Calculations on NaLuPo2 (space group R-3m) with optB88-vdW yield a V/N of 32.9 Å3/atom.

With PBEsol, we obtain for AgZn2 (space group P-3m1) (in the PtZn2 lattice) a DOS within ~0.2 eV of EF of 0.247 states/eV per atom and an average electron speed at the Fermi level of 11.96 10⁵ m/s.

With PET-OMAD-S (machine-learned potential), we obtain for NaYRuH6 (space group F-43m) (biaxial ε∥ = -0.8%, (111) plane) a V/N of 9.2 Å3/atom.

Calculations on SrSn2Te3 (space group P-3m1) with TM yield an average electron effective mass of 0.18 m_0.

Calculations on HfZr2Cu (space group P4/mmm) (in the HfZr2Ag lattice) with r2SCAN+D3(BJ) yield a DOS within ~0.2 eV of EF of 0.762 states/eV per atom and an average electron speed at the Fermi level of 2.621 10⁵ m/s.

Calculations on Cd3Hg2SeTe4 (space group R3m) (biaxial ε∥ = -1.6%, (10-10) plane) with SevenNet-0 (machine-learned potential) (remark: without LO-TO splitting) yield a top zone-centre optical mode of 149 cm-1.

Calculations on Ga4Al3P7 (space group R3m) (in the Ga4Al3As7 lattice) with HSE06 yield a calculated E_gap of 2.12 eV.

With rVV10, we obtain for HfSSe (space group P3m1) (at 6 GPa) a lowest ω_opt(Γ) (< 0 if imaginary) of 25.49 cm-1.

With PBEsol, we obtain for VZr2TiN4 (space group Cmmm) an aggregate compressional wave velocity VP of 8.643 km/s, a transverse acoustic velocity vT in polycrystalline form of 5.081 km/s and a θD from the mean sound velocity of 764.4 K.

Calculations on ordered Rb0.5K1.5Po (space group P-4m2) with HLE17 yield an average electron effective mass of 0.34 m_0.

Calculations on Y2OS2 (space group Cmc21) with r2SCAN+D3(BJ) yield an average electron effective mass of 0.61 m_0.

With HISS, we obtain for ordered AlP0.4Sb0.6 (space group I-4m2) a calculated E_gap of 1.62 eV.

Calculations on ordered Cd0.5Hg0.5Se (space group P3m1) (SL with (m, n) = (2, 2)) with Stillinger-Weber (force field) yield a V/N of 27.9 Å3/atom.

Calculations on Cd2Sn2As2BiSb (space group C2) with r2SCAN+SOC yield a V/N of 32.2 Å3/atom.

Calculations on Y2SSe2 (space group Immm) (+3% biaxial strain in the (100) plane) with PBEsol yield a V/N of 28.2 Å3/atom.

With PBEsol, we obtain for ordered Sc0.8Ga0.2N (space group Immm) a V/N of 10.8 Å3/atom.

With TM, we obtain for InGaAl2P4 (space group P-42m) (+2.4% axial strain in the [001] direction) a calculated direct band gap of 1.530 eV.

Calculations on NaLa2TaO6 (space group P21/c) (-0.8% biaxial strain in the (010) plane) with CHGNet 0.3.0 (machine-learned potential) yield a V/N of 14.1 Å3/atom.

With PBEsol, we obtain for ordered Hf1.5Zr0.5Al (space group P-3m1) (remark: without LO-TO splitting) a top zone-centre optical mode of 303 cm-1.

Calculations on TeSeO6 (space group R-3) (+2.4% uniaxial strain along [0001]) with PBEsol yield a calculated direct band gap of 0.976 eV.

Calculations on ordered Ge0.75Si0.25 (space group P3m1) with evGW0@r2SCAN (remark: doubtful) yield a calculated E_gap of 0.83 eV.

In the lab, TaB2 (P6/mmm) shows a volume of 8.81 Å³/atom (diffraction). Calculations on tantalum diboride (TaB2) (space group I41/amd) with PBEsol yield a V/N of 9.0 Å3/atom.

With r2SCAN, we obtain for Ti2NbAl9 (space group P-3m1) an aggregate compressional wave velocity VP of 7.668 km/s, a transverse acoustic velocity vT in polycrystalline form of 4.502 km/s and a θD from the mean sound velocity of 595.5 K.

With r2SCAN, we obtain for Cd2Zn5Te7 (space group R3m) an E_form of -0.54 eV atom⁻¹.

Calculations on In2AlP3 (space group P-3m1) (biaxial ε∥ = -1%, (0001) plane) with r2SCAN yield an intrinsic resistivity at 300 K of 56.3 μΩ·cm.

Calculations on ordered W2.5Mo0.5Al (space group P-4m2) with r2SCAN+SOC yield an E_form of -0.10 eV atom⁻¹.

Calculations on VPt3 (space group Pm-3m) (-1.5% uniaxial strain along [001]) with HSE06 yield a calculated E_gap of 0.00 eV.

With LDA (VWN), we obtain for Hf2PtS4Se2 (space group P3m1) a calculated E_gap of 0.39 eV.

Calculations on MnCoNiIn (space group F-43m) with r2SCAN yield an E_form of -0.17 eV atom⁻¹.

Calculations on LaYMo2N6 (space group Pm) with PBEsol (remark: doubtful) yield a relative permittivity εr (electronic contribution, averaged over directions) of 8.116 and a static refractive index n(0) averaged over directions of 2.849.

With r2SCAN, we obtain for Cd2Zn2S3Te (space group P3m1) a lowest ω_opt(Γ) (< 0 if imaginary) of 28.30 cm-1.

With LDA, we obtain for Pt2InF8 (space group C2/m) (biaxial ε∥ = +1%, (010) plane) a DOS within ~0.4 eV of EF of 0.256 states/eV per atom.